We ran r2SCAN on Sr2Mn2CuAs2O2 [#119] and found that its max. atomic moment is 3.90 μ_B, its saturation magnetization is 0.01 T, its modulus of the electron spin polarization P(EF) is 44 % and its energy change from FM to the most stable non-FM ordering is -68 meV per magnetic atom. In the lab, Sr2Mn2CuAs2O2 (alloy, I4/mmm) shows an ordered moment of 3.89 μB (for Mn, 4 K, neutron powder diffraction).
We ran r2SCAN+U on BeVSiO4 [Cmcm] and found that its net magnetic moment μ is 0.00 Bohr magnetons per atom.
When Ta3ReS6 [#182] is calculated with r2SCAN, the atomic volume is 17.4 Å^3/atom.
We ran r2SCAN on RbBa2Nb3O10 [#38] and found that its atomic volume is 15.3 Å^3/atom.
When YWO4Cl [#12] is calculated with r2SCAN, the ρ is 5.07 g/cm3, the decomposition energy ΔEd (compound minus competing phases) is -19 meV/atom and the cohesive energy per atom is 6.37 eV atom⁻¹.
We ran r2SCAN+U on Cs4Fe3O6(O2)3 [#2] (remark: the magnetic order is undecided) and found that its max. atomic moment is 3.95 μ_B, its saturation magnetization is 0.12 T, its modulus of the electron spin polarization P(EF) is 12 % and its energy change from FM to the most stable non-FM ordering is -25 meV per magnetic atom.
We ran r2SCAN on Mg2AlCr3O8 [R-3m] and found that its net magnetic moment μ is 0.00 Bohr magnetons per atom.
We ran r2SCAN+rVV10 on Cs3AuPb2Ge2 [Pmmn] and found that its ρ is 5.97 g/cm3 and its cohesive energy per atom is 2.88 eV atom⁻¹.
We ran r2SCAN+D4 on LiYSe2 [#166] and found that its ρ is 4.60 g/cm3 and its decomposition energy ΔEd (compound minus competing phases) is -54 meV/atom.
When TiO2-B is calculated with PBE, the ΔEf is -3.05 eV atom⁻¹. In experiments on TiO2 (phase not stated), the formation enthalpy is -944.7 kJ/mol, or -3.2639 eV/atom (from enthalpy of combustion of the metal).
When Na3YF6 [#14] is calculated with PBE, the atomic volume is 15.0 Å^3/atom.
When Rb3TaSe4 [#217] is calculated with PBE, the atomic volume is 37.8 Å^3/atom.
We ran PBE on UZr4N5 [I4/m] and found that its ΔEf is -1.67 eV atom⁻¹.
We ran r2SCAN on KNbWO6 [#143] and found that its ρ is 4.84 g/cm3, its decomposition energy ΔEd (compound minus competing phases) is 39 meV/atom and its cohesive energy per atom is 6.15 eV atom⁻¹.
When NaEuPS4 [#40] is calculated with r2SCAN, the ΔEf is -1.27 eV atom⁻¹.
We ran r2SCAN on Li2CuO2 [C2/c] and found that its largest altermagnetic band splitting is 0.38 eV, its average AM spin splitting is 0.086 eV and its energy of the lowest non-altermagnetic order relative to the lowest altermagnetic order is 0.9 meV per magnetic atom.
When NaCuTe [#216] is calculated with HSE06, the theoretical band-gap energy is 1.61 eV.
When CsNi2As2 [#139] is calculated with r2SCAN+rVV10, the net magnetic moment μ is 0.00 Bohr magnetons per atom.
When KNb(AsO4)2 [#12] is calculated with r2SCAN+rVV10, the ρ is 3.74 g/cm3, the decomposition energy ΔEd (compound minus competing phases) is 17 meV/atom and the cohesive energy per atom is 5.00 eV atom⁻¹.
When ordered CaGe0.5Si0.5N2 [#82] is calculated with r2SCANh, the atomic volume is 12.5 Å^3/atom.
When cadmium ferrite (CdFe2O4) is calculated with PBEsol+DMFT at 600 K, paramagnetic, the highest DMFT-calculated instantaneous local moment along the quantization axis is 4.75 μ_B, the largest persistent on-site moment along one axis in the paramagnetic DMFT solution is 4.7 μ_B and the paramagnetic bandgap Eg calculated with DMFT is 3.3 eV. Experimentally, CdFe2O4 (Fd-3m) has a band gap of 2.3 eV (n-type electrode).
When SrNbO2N [#26] is calculated with r2SCANh, the atomic volume is 13.3 Å^3/atom.
When Lu3Zn2P3S2 [#160] is calculated with HSE06, the theoretical lowest direct bandgap is 2.33 eV.
When YThW2N6 [#121] is calculated with r2SCAN, the ρ is 10.58 g/cm3, the cohesive energy per atom is 6.70 eV atom⁻¹ and the DOS(EF) is 0.16 per eV per atom.